Simulation summary

Within r2SCAN+rVV10, Cs2MgSe2 (cesium magnesium selenide) (space group #72) is found to have a volume per atom of 36.6 A^3/atom. W3V5CrBi4LaO32 (space group #1) was studied in r2SCAN+rVV10, where its volume per atom equals 12.8 A^3/atom. BaSc31Se32 (space group P4/mmm) was studied in DFT (r2SCAN), where its volume per atom equals 20.8 A^3/atom. CoPtN (cobalt platinum nitride) (space group #123) was studied in DFT (r2SCAN), where its volume per atom equals 10.9 A^3/atom. Within r2SCAN+U, Li2NiO3 (lithium nickel oxide) (space group #15) is found to have a volume per atom of 7.9 A^3/atom. LaGdUO6 (space group C2/m) was studied in DFT (r2SCAN), where its volume per atom equals 13.8 A^3/atom. ordered Mg0.4Zn0.6Te0.2S0.8 (space group #4) was studied in DFT (r2SCAN), where its volume per atom equals 22.5 A^3/atom. Within DFT (r2SCAN), Al3CaSiN5 (space group #4) is found to have a volume per atom of 11.2 A^3/atom. Within r2SCAN+rVV10, Ba5Sb4Te3 (space group #164) is found to have a volume per atom of 39.8 A^3/atom. Within r2SCAN+rVV10, RhTe (space group P21/c) is found to have a volume per atom of 20.1 A^3/atom. Experiment gives RhTe (P63/mmc) a volume of 19.51 Å³/atom (diffraction). Within r2SCAN+rVV10, MgBiSrSbO6 (space group #146) is found to have a volume per atom of 12.7 A^3/atom. Within DFT (r2SCAN), GaTlNaRbF6 (space group #216) is found to have a volume per atom of 14.8 A^3/atom. Within r2SCAN+rVV10, Pb2RaTeSe2 (space group #164) is found to have a volume per atom of 34.0 A^3/atom. Within DFT (r2SCAN), RbBe2ScAl6V2O18 (space group R-3m) is found to have a volume per atom of 11.1 A^3/atom. Within r2SCAN+rVV10, Hf3Ge2As4 (space group #62) is found to have a volume per atom of 18.4 A^3/atom. Within DFT (r2SCAN), Pm8Al3N6 (promethium aluminum nitride) (space group #11) is found to have a volume per atom of 18.6 A^3/atom. ordered Ta0.5Nb0.5Ni3 (space group #187) was studied in DFT (r2SCAN), where its volume per atom equals 12.0 A^3/atom. Within DFT (PBEsol), Mo3OsPt2 intermetallic (space group #51) is found to have a volume per atom of 14.8 A^3/atom. Mn3Si2O(PO4)6 (space group R-3c) was studied in r2SCAN+U, where its volume per atom equals 12.6 A^3/atom. Sc2WO6 (scandium tungsten oxide) (space group #14) was studied in DFT (r2SCAN), where its volume per atom equals 11.3 A^3/atom. Within DFT (r2SCAN), MnRh2Al4 intermetallic (space group #166) is found to have a volume per atom of 14.8 A^3/atom. Within optB86b-vdW, 2H-WSeS (space group P63mc) is found to have a volume per atom of 19.2 A^3/atom. Within DFT (r2SCAN), La8Bi7O32As (space group #3) is found to have a volume per atom of 14.8 A^3/atom. 3R-niobium diselenide (space group #160) was studied in vdW-DF-cx, where its volume per atom equals 21.3 A^3/atom. Experiment gives it a volume of 21.62 Å³/atom (diffraction). Within HSE06+D3, Ga8Mg7PbSe12S8 (space group #156) is found to have a volume per atom of 21.7 A^3/atom. HfTa2C3 (space group Cmcm) was studied in DFT (r2SCAN), where its volume per atom equals 11.5 A^3/atom. Within BEEF-vdW, Pt3AgSn4 intermetallic (space group #194) is found to have a volume per atom of 22.2 A^3/atom. Within r2SCAN+rVV10, K2ZnZrSe3S (space group Pm) is found to have a volume per atom of 25.3 A^3/atom. GaNi12Te20Cl3 (space group #12) was studied in r2SCAN+rVV10, where its volume per atom equals 23.6 A^3/atom. Ca3Ba2Si2N6 (space group #15) was studied in DFT (r2SCAN), where its volume per atom equals 16.2 A^3/atom. Within HSE06+D3, GaCuCaBaO3S (space group #129) is found to have a volume per atom of 14.0 A^3/atom. Within DFT (r2SCAN), pyrochlore Mn2Gd2O7 is found to have a volume per atom of 11.3 A^3/atom.